Formula; Symmetry; Case; observed; Functional; λ_e-ph
RuB2; Pmmn; -; electron–phonon coupling constant 0.45 (polycrystal, by McMillan's formula, McMillan formula); linear response in PBEsol; 0.39
AlB2; P6/mmm, #191; -; -; linear response in PBEsol; 0.43
ScMoC2; P63/mmc, #194; -; -; linear response in PBEsol; 1.81
Sc6N5; C2/m, #12; -; -; linear response in r2SCAN; 0.18
Ti2VC3; Immm, #71; -; -; linear response in r2SCAN; 0.54
BaMg3Zn2; P6/mmm; spin-orbit: if heavy; -; linear response in r2SCAN; 0.54
HfTi2TaN4; I4/mmm; -; -; linear response in r2SCAN; 1.69
LiPd3H4; Pbam, #55; -; -; linear response in r2SCAN; 0.42